Compound, Symmetry, Case, Theory, Remark, Theoretical bandgap energy [eV], experiment
wurtzite InAs, P63mc, +4.5% shear strain between [0001] and [1-100], r²SCAN, doubtful: the gap is so narrow that the bands may be crossed or inverted, 0.1, "InAs (wurtzite, P63mc): band gap = 0.48 eV (nanostructure, 10 K, polarized photocurrent spectroscopy)"